{"compound": "IrLiTl2Cl6", "space_group": "#87", "method": "HSE06 hybrid DFT", "calculated lowest direct bandgap [eV]": 2.960, "reciprocal of the direction-averaged inverse hole effective mass [mₑ]": 1.567, "VRH shear modulus G [GPa]": 6.76, "modulus of elasticity (Hill average) [GPa]": 18.59, "elastic modulus C11 [GPa]": 45.36, "elastic modulus C12 [GPa]": 14.29}
{"compound": "K2LiYI6", "space_group": "R3", "method": "DD-RSH-CAM", "calculated lowest direct bandgap [eV]": 5.654}
{"compound": "SnCrO4", "space_group": "#198", "system": "at the lattice parameters of WSnO4", "method": "r2SCAN meta-GGA", "calculated lowest direct bandgap [eV]": 2.235}
{"compound": "CdAlAsSe", "space_group": "R3m", "system": "-3% biaxial strain in the (0001) plane", "method": "B3PW91", "calculated lowest direct bandgap [eV]": 2.210}
{"compound": "monoclinic gallium(III) sulfide", "space_group": "#9", "method": "HSE06 hybrid DFT", "calculated lowest direct bandgap [eV]": 2.923, "observed": "band gap = 2.8 eV"}
{"compound": "SnSi4C5", "space_group": "#44", "method": "DFT-LDA", "calculated lowest direct bandgap [eV]": 0.991}
{"compound": "InAg2BS4", "space_group": "#82", "method": "r2SCAN meta-GGA", "calculated lowest direct bandgap [eV]": 1.725}
{"compound": "SrB2PtO6", "space_group": "R-3", "system": "+3% biaxial strain in the (11-20) plane, other dimensions held", "method": "r²SCAN0", "calculated lowest direct bandgap [eV]": 5.053}
{"compound": "ZrSi2C3", "space_group": "#44", "system": "-1.2% (100) biaxial strain", "method": "B3LYP", "calculated lowest direct bandgap [eV]": 1.635}
{"compound": "GaSc4As5", "space_group": "#44", "method": "OFR2", "calculated lowest direct bandgap [eV]": 1.464}
{"compound": "ScTl2InCl6", "space_group": "R3", "system": "+3% uniaxial strain along [1-100]", "method": "HSE06 hybrid DFT", "calculated lowest direct bandgap [eV]": 3.729}
{"compound": "SnPb3Te4", "space_group": "#65", "method": "HSE12s+SOC", "remark": "doubtful: the gap is so narrow that the bands may be crossed or inverted", "calculated lowest direct bandgap [eV]": 0.116}
{"compound": "Ga5In2P4As3", "space_group": "#8", "method": "r2SCAN meta-GGA", "calculated lowest direct bandgap [eV]": 1.116}
{"compound": "InZnAsSe", "space_group": "#160", "method": "HSE06 hybrid DFT", "calculated lowest direct bandgap [eV]": 0.975}
{"compound": "AgCu3Cl4", "space_group": "#121", "system": "-0.8% (001) biaxial strain", "method": "HSEsol", "calculated lowest direct bandgap [eV]": 2.096, "elastic strain energy [meV per atom]": 0.214, "mean in-plane stress σ_∥ (positive = tensile) [GPa]": -0.209}
{"compound": "Mg2SrH6", "space_group": "#162", "system": "(11-20) biaxial strain, ε_∥ = -2.25%, ε_⊥ = 0", "method": "r2SCAN meta-GGA", "calculated lowest direct bandgap [eV]": 3.361}
{"compound": "CuPt-type AlInP2", "system": "at p = 6 GPa", "method": "HSE06 hybrid DFT", "calculated lowest direct bandgap [eV]": 2.846, "observed": "Al0.5In0.5P (alloy, F-43m): smallest direct gap = 2.69 eV (film, 5 K)"}
{"compound": "Ba2Y2O5", "space_group": "C2/m", "system": "-4.5% uniaxial strain along [100]", "method": "DFT (PBEsol)", "calculated lowest direct bandgap [eV]": 2.818}
{"compound": "IrCsSe2", "space_group": "#166", "method": "HSE06 hybrid DFT", "calculated lowest direct bandgap [eV]": 2.133}
{"compound": "BeZn3S4", "space_group": "R3m", "system": "+2.4% uniaxial strain along [1-100]", "method": "HSE06 hybrid DFT", "calculated lowest direct bandgap [eV]": 3.720}
{"compound": "Cd4SSe2Te", "space_group": "#160", "method": "r2SCAN meta-GGA", "calculated lowest direct bandgap [eV]": 0.419}
{"compound": "anhydrite (calcium sulfate)", "method": "DFT (PBEsol)", "calculated lowest direct bandgap [eV]": 6.582}
{"compound": "3R-MoSe2", "space_group": "R3m", "system": "-3% uniaxial strain along [11-20]", "method": "M11", "calculated lowest direct bandgap [eV]": 6.238, "observed": "unstrained MoSe2 (P63/mmc): smallest direct gap = 1.47 eV (single crystal, optical absorption)"}
{"compound": "2H-WSe2", "space_group": "P63/mmc", "system": "-1% uniaxial strain along [11-20]", "method": "HSE06+D3(BJ)", "calculated lowest direct bandgap [eV]": 2.001, "observed": "unstrained WSe2 (2H, P63/mmc): smallest direct gap = 1.73 eV"}
{"compound": "PtZnH6", "space_group": "#148", "method": "mBEEF", "calculated lowest direct bandgap [eV]": 2.462}
{"compound": "BaCaTe2", "space_group": "P4/mmm", "method": "DFT (PBEsol)", "calculated lowest direct bandgap [eV]": 1.369}
{"compound": "AgKF2", "space_group": "#194", "system": "-1.5% (11-20) biaxial strain", "method": "HSE06 hybrid DFT", "calculated lowest direct bandgap [eV]": 4.039}
{"compound": "scandium vanadate", "space_group": "#13", "system": "-1.6% strain applied along the [010] axis", "method": "HSE06 hybrid DFT", "calculated lowest direct bandgap [eV]": 3.563, "observed": "unstrained ScVO4 (I41/amd): optical gap = 3.49 eV (77 K, lowest band of the luminescence excitation spectrum)"}
{"compound": "stannite-type SnHgCu2S4", "method": "HSE06 hybrid DFT", "calculated lowest direct bandgap [eV]": 0.732, "observed": "band gap = 0.9 eV (powder, diffuse reflectance)"}
{"compound": "B2Al4P5As", "space_group": "#156", "system": "-0.75% (0001) biaxial strain", "method": "HSE06 hybrid DFT", "calculated lowest direct bandgap [eV]": 1.509, "elastic strain energy [meV per atom]": 1.288, "mean in-plane stress σ_∥ (positive = tensile) [GPa]": -1.555}
{"compound": "Sc2Cu2STe3", "space_group": "#5", "method": "r²SCANh+SOC", "calculated lowest direct bandgap [eV]": 1.050}
{"compound": "Al2GaP2Sb", "space_group": "#44", "method": "WC", "calculated lowest direct bandgap [eV]": 0.730}